First-principles data

thallous chloride [Cmcm] by SCAN -> V/N 30 Å³/atom [expt.: TlCl (Pm-3m): volume 29.68 Å³/atom (diffraction)]
NbZr3O8 [P-4m2], at p = 1.5 GPa by SevenNet-0 (machine-learned potential) -> V/N 11 Å³/atom
Cu3ZnO4 [Pm-3m] by SevenNet-l3i5 (machine-learned potential) -> V/N 10 Å³/atom
Zr2SSe3 [P3m1] by GFN1-xTB (tight binding) (remark: doubtful: it relaxed to a cell whose proportions differ from the given one's by over 8%) -> V/N 23 Å³/atom
TaMoN [P4/nmm] by r²SCAN+rVV10 -> V/N 12 Å³/atom [expt.: volume 12.34 Å³/atom (diffraction)]
ordered Ge0.75Si1.25C [Pm], (100) in-plane biaxial strain of -0.8% by PET-OMAD-S (machine-learned potential) -> V/N 13 Å³/atom
RbTe2Se6 [R-3m], at 1 GPa by PBEsol -> V/N 33 Å³/atom
zirconium fluoride [Ccce] by SevenNet-0+D3(BJ) (machine-learned potential) -> V/N 12 Å³/atom [expt.: ZrF4 (P42/m): volume 12.04 Å³/atom (293 K, diffraction)]
BaFe2ZrO6 [R3] by MACE-MPA-0 (machine-learned potential) -> V/N 13 Å³/atom
WO3 [Pm-3m], +2% biaxial strain in the (001) plane by AM05 -> V/N 14 Å³/atom [expt.: unstrained WO3 (P21/c): volume 13.24 Å³/atom (diffraction)]
ordered PbS0.5Se0.5 [R-3m], -1% uniaxial strain parallel to [1-100] by PBE -> V/N 28 Å³/atom
NbPI [P-6m2] by vdW-DF-cx -> V/N 22 Å³/atom
YAlO3 [R32], -1% biaxial strain in the (0001) plane by MACE-MPA-0 (machine-learned potential) -> V/N 12 Å³/atom [expt.: unstrained YAlO3 (P63/mmc): volume 12.34 Å³/atom (diffraction)]
Fe4Pt [I4/mmm] by PBEsol -> V/N 12 Å³/atom
ordered Ge0.5Si0.5O2 [P63mc] by PET-MAD-S 1.6 (machine-learned potential) -> V/N 19 Å³/atom
Hg2TeS [P-4m2] by PBE -> V/N 32 Å³/atom